At the DFT (LDA) level, Sc<sub>2</sub>CoAl in P4/mmm shows a magnetization M of 0.0 μ_B/atom.
At the TM level, Sc<sub>4</sub>O in Cmce shows a mean density of states in a window of roughly ±0.2 eV centred on E<sub>F</sub> of 1.621 states/eV per atom.
At the DFT-PBEsol level, MgRu2CoC in P4/mmm shows a formation energy per atom of 0.0 eV per atom.
According to rev-vdW-DF2, KTaO3 in Pm-3m (remark: doubtful) has an orientationally averaged effective hole mass (harmonic average) of 1.401 m0.
At the SG4 level, PdRu6 in R-3m shows a volume per atom of 14 Å³ per atom.
At the DFT-PBEsol level, BaSrAgCuO<sub>4</sub> in Pmmm (applied [100]–[001] shear of +3.6%) shows a calculated E<sub>gap</sub> of 0.0 eV.
According to DFT-PBEsol, Ga<sub>2</sub>Al<sub>5</sub>P<sub>4</sub>Bi<sub>3</sub> in R3m has a mean density of states in a window of roughly ±0.4 eV centred on E<sub>F</sub> of 0.144 states/eV per atom, a G<sub>VRH</sub> of 28.31 GPa, an E<sub>Hill</sub> of 73.15 GPa, an elastic stiffness constant C<sub>11</sub> of 98.57 GPa, an elastic stiffness constant C<sub>12</sub> of 40.56 GPa and an elastic stiffness constant C<sub>13</sub> of 32.61 GPa.
At the PET-OMat-S (machine-learned potential) level, Y<sub>6</sub>Cu<sub>6</sub>InGe<sub>2</sub> in C2/m shows a volume per atom of 20 Å³ per atom.
According to PBEsol+DMFT, Hf<sub>2</sub>Pt<sub>2</sub>Co<sub>2</sub>ZnGa in P-4m2 (at 1.5 gigapascals) has a largest paramagnetic-state d-shell local moment at long times of 0.914 μB, a maximum equal-time d-shell moment of 1.563 μB and a m*/m<sub>band</sub> of 2.791.
According to DFT-r2SCAN, CoNiAgAl<sub>3</sub> in I4/mmm (I4/mmm-ordered, unlike-pair fraction 80%) has a theoretical density of 6.501 g cm⁻³, an average nearest-neighbour interatomic distance of 2.509 Å, an a-axis lattice constant of 4.053 Å and a unit-cell parameter c of 19.06 Å.
According to DFT-PBEsol, Zr<sub>2</sub>CoNiSb<sub>2</sub> in P-4m2 (remark: without LO-TO splitting) has a highest optical phonon frequency at Γ of 233 cm-1.
At the DFT-PBEsol level, Mg<sub>2</sub>Si (magnesium silicide) in Fm-3m (+2.4% strain applied along the [111] axis) shows a volume per atom of 21 Å³ per atom. In the lab, unstrained Mg2Si (Fm-3m) shows a volume of 21.34 Å³/atom (diffraction).
At the r2SCAN+rVV10 level, C<sub>10</sub>H<sub>22</sub>MnN<sub>4</sub>O<sub>16</sub>P<sub>4</sub> in P-1 (remark: doubtful) shows an effective mass of electrons of 7.46 m0.
At the rev-vdW-DF2 level, MnCo in Cmmm (remark: not the ground state) shows a magnetization M of 0.1 μ_B/atom.
According to optB88-vdW, C<sub>6</sub>H<sub>12</sub>S<sub>2</sub> in P-1 (at 0.5 gigapascals) has a calculated minimum direct band gap of 2.255 eV.
According to LDA+U, Cs<sub>2</sub>UO<sub>2</sub>Cl<sub>4</sub> (cesium uranyl chloride) in C2/m (+0.75% equibiaxial strain in (001)) (remark: doubtful) has an effective mass of electrons of 8.22 m0.
According to DFT-r2SCAN, Ta<sub>3</sub>Ru<sub>3</sub>Ga<sub>2</sub> in R3m has a theoretical density of 13.42 g cm⁻³, an average nearest-neighbour interatomic distance of 2.662 Å, an a-axis lattice constant of 4.416 Å, a unit-cell parameter c of 21.66 Å and a mean radius of the first coordination shell around the tantalum site of 2.793 Å.
According to MACE-MPA-0 (machine-learned potential), TaTi<sub>7</sub>N<sub>4</sub> in P3m1 has a G<sub>VRH</sub> of 69.94 GPa, an E<sub>Hill</sub> of 186.7 GPa, an elastic stiffness constant C<sub>11</sub> of 364.0 GPa, an elastic stiffness constant C<sub>12</sub> of 98.94 GPa, an elastic stiffness constant C<sub>13</sub> of 97.90 GPa and an elastic stiffness constant C<sub>33</sub> of 380.8 GPa.
At the HSE03 level, Al<sub>6</sub>NPAs<sub>4</sub> in Pm shows a calculated E<sub>gap</sub> of 0.4 eV.
According to MACE-MPA-0 (machine-learned potential), NbCd<sub>3</sub> in Pm-3m has a bulk modulus of 103 GPa.
According to BEEF-vdW, InBPSb in P3m1 has a formation energy per atom of 0.2 eV per atom.
At the r2SCAN+D3(BJ) level, C<sub>10</sub>H<sub>8</sub>Br<sub>2</sub>Cl<sub>2</sub>N<sub>2</sub>Pt in P-1 (at 1 gigapascals) shows a lowest optical-branch frequency at the BZ center (negative for an imaginary mode) of 43.69 cm-1.
At the AM05 level, BaCa2Sn in Cmcm shows a mean density of states in a window of roughly ±0.2 eV centred on E<sub>F</sub> of 0.529 states/eV per atom, a G<sub>VRH</sub> of 14.00 GPa, an E<sub>Hill</sub> of 35.30 GPa, a Voigt-Reuss-Hill Poisson ratio ν<sub>VRH</sub> of 0.261, a polycrystalline longitudinal elastic wave velocity v<sub>l</sub> of 3.453 km/s and a transverse acoustic velocity v<sub>T</sub> in polycrystalline form of 1.965 km/s.
According to EAM (force field), Mo3Pt5 in Pmm2 has a lowest optical-branch frequency at the BZ center (negative for an imaginary mode) of 48.13 cm-1.
According to EAM (force field), Fe<sub>4</sub>PtNi<sub>5</sub> in C2/m has a volume per atom of 11 Å³ per atom.
According to DFT-HSE06, Ba<sub>4</sub>Hf<sub>3</sub>RuO<sub>12</sub> in P4/mmm has a magnetization M of 0.1 μ_B/atom.
At the DFT-r2SCAN level, SrCaIr<sub>3</sub>Rh in R-3m (R-3m-ordered, unlike-pair fraction 25%) shows a volume per atom of 18 Å³ per atom.
According to DFT-r2SCAN, KHSO<sub>3</sub> in P-1 has a formation energy per atom of -1.5 eV per atom.
At the DFT-r2SCAN level, Mn<sub>4</sub>N<sub>3</sub> in I4/mmm shows a mean density of states in a window of roughly ±0.2 eV centred on E<sub>F</sub> of 0.505 states/eV per atom, a spin polarization near E<sub>F</sub> of -16.56 % and a largest on-site spin moment of 2.940 μB.
According to DFT-PBEsol, Ca2TaIr4Si3 in P-4m2 has a formation energy per atom of -0.8 eV per atom.
According to DFT-r2SCAN, L12 YPd<sub>3</sub> has a volume per atom of 17 Å³ per atom. In experiments on it, the volume is 16.89 Å³/atom (diffraction).
According to PET-MAD-S 1.6 (machine-learned potential), LaY<sub>5</sub>As<sub>6</sub> in C2/m has a lowest optical-branch frequency at the BZ center (negative for an imaginary mode) of 103.0 cm-1.